DFT (PBEsol) run on Ga3Cd (Cmmm, no. 65) finished: density of states within about 0.2 eV of the Fermi level = 0.338 states/eV per atom, mean Fermi velocity = 12.24 10⁵ m/s
DFT (r2SCAN) run on SnIn4Au2 (I4mm, no. 107), -3.6% uniaxial deformation along [001] finished: density of states within about 0.2 eV of the Fermi level = 0.423 states/eV per atom, energy relative to the unstrained cell = 3.365 meV/atom, uniaxial stress, positive in tension = -1.065 GPa
HSEsol+SOC run on BiNiNb2 (P2_1/m, no. 11) finished: density of states within about 0.2 eV of the Fermi level = 0.512 states/eV per atom
DFT (PBEsol) run on Sc4SeTe2 (R-3m, no. 166) finished: density of states within about 0.2 eV of the Fermi level = 1.041 states/eV per atom
rVV10 run on Au4Pd (Immm, no. 71) finished: density of states within about 0.2 eV of the Fermi level = 0.348 states/eV per atom
DFT (LDA) run on stannite SnFeCu2S4 (remark: not the ground state) finished: density of states within about 0.2 eV of the Fermi level = 0.382 states/eV per atom, spin polarisation near the Fermi level = -61.29 %, largest spin moment on one atom = 3.181 μB
BEEF-vdW run on CuCo4Ta (F-43m, no. 216), (001)-plane biaxial strain: +1.5% finished: density of states within about 0.2 eV of the Fermi level = 1.295 states/eV per atom, spin polarisation near the Fermi level = -54.24 %, largest spin moment on one atom = 0.832 μB
DFT (r2SCAN) run on MgAu8 (I4/mmm) finished: density of states within about 0.2 eV of the Fermi level = 0.311 states/eV per atom
rev-vdW-DF2 run on CrV2S4Se2 (P3m1, no. 156) finished: density of states within about 0.2 eV of the Fermi level = 0.504 states/eV per atom, spin polarisation near the Fermi level = -29.25 %, largest spin moment on one atom = 0.691 μB
hybrid DFT (HSE06) run on Sn4N5 (C2/m, no. 12) finished: density of states within about 0.2 eV of the Fermi level = 0.160 states/eV per atom
DFT (PBEsol) run on In4GaAsSb4 (R3m, no. 160), +1.5% uniaxial deformation along [0001] finished: density of states within about 0.2 eV of the Fermi level = 0.079 states/eV per atom, energy relative to the unstrained cell = 1.631 meV/atom, uniaxial stress, positive in tension = 1.090 GPa
MS-PBEl run on Cu2SnTe3 (Imm2) finished: density of states within about 0.2 eV of the Fermi level = 0.117 states/eV per atom
DFT (r2SCAN) run on Zn8Pt (I4/mmm, no. 139), cell parameters taken from PtAu8 finished: density of states within about 0.2 eV of the Fermi level = 0.334 states/eV per atom, elastic constant C11 = -23.20 GPa, elastic constant C12 = 76.96 GPa, elastic constant C13 = 7.28 GPa, elastic constant C33 = 40.65 GPa, elastic constant C44 = -55.14 GPa
DFT (LDA) run on Ga3AlBSb5 (R3m) finished: density of states within about 0.2 eV of the Fermi level = 0.030 states/eV per atom
DFT (PBEsol) run on HfLi4Zn (F-43m) finished: density of states within about 0.2 eV of the Fermi level = 0.364 states/eV per atom, shear modulus (Hill average) = 20.49 GPa, Young's modulus (Hill average) = 52.64 GPa, elastic constant C11 = 67.06 GPa, elastic constant C12 = 27.58 GPa, elastic constant C44 = 21.01 GPa
DFT (PBEsol) run on Ga3AgBa (I4mm, no. 107), under +3.38% shear between [001] and [100] finished: density of states within about 0.2 eV of the Fermi level = 0.417 states/eV per atom, energy relative to the unstrained cell = 3.056 meV/atom, shear stress = 1.249 GPa
LDA+U run on WFeSr2O6 (Fm-3m, no. 225) finished: density of states within about 0.2 eV of the Fermi level = 0.173 states/eV per atom, spin polarisation near the Fermi level = -99.99 %, largest spin moment on one atom = 3.992 μB; vs experiment: WFeSr2O6 (P21/c): ordered moment = 3.86 μB (for Fe, 10 K, neutron powder diffraction)
SCAN run on Pt7CoSi2 (I4/mmm, no. 139) (remark: doubtful: the cell isn't fully relaxed) finished: density of states within about 0.2 eV of the Fermi level = 0.637 states/eV per atom, spin polarisation near the Fermi level = -33.85 %, largest spin moment on one atom = 2.362 μB
WC run on CuW (Pmma, no. 51) finished: density of states within about 0.2 eV of the Fermi level = 0.606 states/eV per atom, mean Fermi velocity = 4.610 10⁵ m/s
DFT (LDA) run on Co2RuTa (P4/mmm, no. 123), +1.2% uniaxial deformation along [100] finished: density of states within about 0.2 eV of the Fermi level = 0.996 states/eV per atom, mean Fermi velocity = 3.327 10⁵ m/s, energy relative to the unstrained cell = 1.323 meV/atom, uniaxial stress, positive in tension = 2.883 GPa
hybrid DFT (HSE06) run on Bi-IV (Cmce) finished: density of states within about 0.2 eV of the Fermi level = 0.457 states/eV per atom
hybrid DFT (HSE06) run on TaSi3C2Ge2 (P-4m2) (remark: doubtful) finished: density of states within about 0.2 eV of the Fermi level = 0.294 states/eV per atom
DFT (PBEsol) run on Co3Ti3Ge2Si (P-62m, no. 189), -3% strain along [11-20], no Poisson relaxation finished: density of states within about 0.2 eV of the Fermi level = 0.765 states/eV per atom, largest spin moment on one atom = 0.000 μB, energy relative to the unstrained cell = 12.07 meV/atom, uniaxial stress, positive in tension = -10.26 GPa
DFT (LDA) run on AlMo3Nb3Ta (R3, no. 146), (11-20)-plane biaxial strain: +1.5% finished: density of states within about 0.2 eV of the Fermi level = 0.633 states/eV per atom